Calculated properties

crystal  symmetry  functional  remark  formation energy [eV per atom]  experimental value
pyrophanite (manganese metatitanate)  -  r²SCAN  -  -2.8  formation enthalpy -1355.6 kJ/mol (298 K)
spinel cadmium thiochromite  -  revPBE+D3  D3 may have made this false  -0.9  -
Sc2Cu2Sr3O5S2  I4/mmm  r²SCAN  -  -2.7  -
rock salt rubidium chloride  -  GGA-PBE  -  -2.0  formation enthalpy -2.23 eV/atom (rock-salt, 298 K)
orthorhombic perovskite strontium zirconium trioxide  Pnma  HSE06  -  -3.4  formation enthalpy -422.6 kcal/mol (298 K)
SnGa4S7  Pc  vdW-DF3-opt2  -  -0.7  -
rock salt europous oxide  -  GGA-PBEsol  -  -2.9  formation enthalpy -592 kJ/mol (298 K)
AlI3 (aluminium triiodide)  P2_1/c  GGA-PBEsol  -  -0.6  formation enthalpy -72.8 kcal/mol, or -0.789 eV/atom (298 K)
tetragonal SrC2  I4/mmm  SCAN  -  -0.1  formation enthalpy -18 kcal/mol (298 K)
full-Heusler GaFeCo2  -  r²SCAN  -  -0.3  formation enthalpy -103 kJ/mol (give or take 0.027, at 298 K, by direct synthesis calorimetry)
BaZnP2O7 (barium zinc diphosphate)  P-1  r2SCANh  -  -2.7  -
YbFe2O4  R-3m  PBE+U  -  -2.2  -
B2 RhAl  Pm-3m  r2SCANh  -  -1.3  formation enthalpy -212.7 kJ/mol (powder, direct synthesis calorimetry)
RbPSe6  Pca2_1  HSE06+D3  -  -0.4  -
2MC-Sb5O7I  -  HSE06, corrected for spin-orbit coupling  -  -1.2  -
GaBr3 (gallium bromide)  P2_1/c  r2SCAN+D4  -  -0.9  GaBr3 (phase not stated): formation enthalpy -92.4 kcal/mol (298 K)